Crystal; Symmetry; System; Method; Remark; Result; experiment
monoclinic Ge2SSe; No. 14; 2D slab, 2 layers thick; HSE12; -; calculated bandgap 2.09 eV; bulk Ge2SSe (alloy, Pnma): band gap 1.28 eV (optical absorption)
monoclinic Ta11TiAl3C9; No. 8; middle impurity pair; GGA-PBEsol; doubtful: the reference from which the result counts may be unsound; defect pairing energy (negative when pairing is favourable) 0.189 eV; -
rhombohedral MgRh2BiO6; No. 146; -; vdW-DF-cx; doubtful: the average over energy may be far from the value at the Fermi level itself, and can even change the other way; density of states within about 0.4 eV of the Fermi energy 0.304 states/eV per atom; -
tetragonal Mg2SeTe; No. 123; (1 1 0) facet, 17.1 Å thin film; HSE; -; "average distance from each atom to its closest neighbor 2.764 Å; z_max − z_min of the slab's atomic positions 15.04 Å; shortest interatomic distance 2.585 Å"; -
triclinic H2PbAlO2F3; No. 2; neutral missing F atom (next to 1 Al), 36 atoms per supercell; HSE; -; "mean radial displacement of the defect's first coordination shell (positive outward) 0.166 Å; largest displacement magnitude among host-lattice atoms 0.271 Å"; -
orthorhombic Ag2ZnI4; No. 31; Cd on the Zn site, 1-in-4 replacement; r2SCAN+D4; -; "calculated largest energy gap near the Fermi level 2.497 eV; calculated E_LUMO − E_HOMO 2.497 eV"; -
monoclinic CdSrCa3O5; No. 8; -; SevenNet-l3i5 (machine-learned potential); -; "GH 56.49 GPa; VRH Young's modulus 142.1 GPa; maximum phonon frequency at Γ (simulation cell) 442.7 cm^-1; mixing enthalpy with respect to C2/m CdSr4O5 and C2/m CdCa4O5 14.08 meV/atom; Hill-averaged Poisson ratio 0.258; vL (polycrystal) 6.197 km s⁻¹"; -
2H delafossite YCuO2; -; Co on the Cu site, 1-in-8 replacement; HSE; -; substitution energy E_sub -0.24 eV; -
hP12-WB2; No. 194; Ga on the W site, 1-in-16 replacement; PET-OMat-S (machine-learned potential); -; substitution energy E_sub 3.30 eV; -
ζ′-Au5Sn; -; -; SG4; -; density of states within about 0.4 eV of the Fermi energy 0.283 states/eV per atom; -
tetragonal CaCu2P2; No. 129; -; r²SCAN; -; "cell length a 4.018 Å; lattice parameter c 9.749 Å; crystallographic density Dx 4.835 g/cm³; average distance from each atom to its closest neighbor 2.483 Å; shortest interatomic distance 2.302 Å"; -
Ba8SrPt4; P-1; -; HSE; -; density of states within about 0.4 eV of the Fermi energy 0.557 states/eV per atom; -